Computed values

Q: What does r²SCAN give for Ca₆ZrSi₄ (P-43m)?
A: The mass per unit volume is 2.09 g/cm³, the E_compound − E_competing phases is 252 meV per atom and the cohesive energy is 3.72 eV per atom.

Q: What does r²SCAN+rVV10 give for CoNi2Zn2P2S2 (Pmm2)?
A: The mass per unit volume is 4.95 g/cm³, the E_compound − E_competing phases is 220 meV per atom, the cohesive energy is 4.00 eV per atom and the electronic density of states at the Fermi level N(EF) is 0.47 per eV per atom.

Task: estimate the r²SCAN result for Sc₆CuGaC₂ (Fm-3m).
Answer: mass per unit volume 3.97 g/cm³, E_compound − E_competing phases 76 meV per atom, cohesive energy 5.16 eV per atom and electronic density of states at the Fermi level N(EF) 0.87 per eV per atom

Q: What does r²SCAN+rVV10 give for Zn2Sc2S5 (I4/mmm)?
A: The mass per unit volume is 3.72 g/cm³, the E_compound − E_competing phases is 245 meV per atom and the cohesive energy is 4.44 eV per atom.

Q: What does r²SCAN+rVV10 give for chalcopyrite CuInSe2 (I-42d)?
A: The mass per unit volume is 5.77 g/cm³, the E_compound − E_competing phases is -33 meV per atom and the cohesive energy is 3.58 eV per atom.
In experiments on CuInSe2 (I-42d), the density is 5.75 g/cm³ and the cohesive energy is 3.239 eV per atom (heat of atomization).

Q: What does r²SCAN+rVV10 give for Ag₂Se (P4/nmm)?
A: The formation energy from the elements is -0.10 eV per atom.
Measurements on Ag2Se (P212121) find a formation enthalpy of -43 kJ/mol (298 K, thermochemical tables).

Task: estimate the r²SCAN result for L12 Co₃Pt.
Answer: mass per unit volume 12.65 g/cm³, E_compound − E_competing phases 33 meV per atom, cohesive energy 5.05 eV per atom and electronic density of states at the Fermi level N(EF) 0.61 per eV per atom

Task: estimate the r²SCAN result for V₂SiO₄ (Pnma).
Answer: formation energy from the elements -2.57 eV per atom

Q: What does PBEsol+DMFT at 600 K with a fixed double counting, paramagnetic give for MoCrRu4ZnAl (P4/mmm) (double counting: fixed, bands: pbesol, kelvin: 600)?
A: The calculated paramagnetic-phase band gap from dynamical mean-field theory is 0.0 eV, the mass renormalisation factor within DMFT is 2.28, the coefficient of the T-linear electronic heat capacity per formula unit in DMFT is 39.2 mJ/(mol K²), the largest long-time local moment (z component, paramagnetic DMFT) is 1.60 μ_B and the maximum instantaneous local moment along a single axis (DMFT) is 2.45 μ_B.

Task: estimate the the RPA on a second structure type (on r²SCAN's orbitals) result for CuH (P63mc).
Answer: relative energy of the rocksalt phase in the random-phase approximation 154 meV per atom

Q: What does r²SCAN give for PtAu₂O₅ (Imma)?
A: The mass per unit volume is 9.48 g/cm³, the E_compound − E_competing phases is 105 meV per atom, the cohesive energy is 3.56 eV per atom and the electronic density of states at the Fermi level N(EF) is 0.33 per eV per atom.

Q: What does r²SCAN give for Sr₂N₂S (I4₁/amd)?
A: The bulk modulus is 59 GPa.

Task: estimate the r²SCAN result for Zn₃HfO₅ (Pca2₁).
Answer: formation energy from the elements -2.32 eV per atom

Task: estimate the r²SCAN result for CaAlO₂ (P2₁/c).
Answer: formation energy from the elements -2.91 eV per atom

Task: estimate the r²SCAN result for Nb6Mn6Si4BAs (P-62m).
Answer: bulk modulus 161 GPa

Q: What does r²SCAN give for Cs₄(CN)I₃ (R3m)?
A: The bulk modulus is 10 GPa.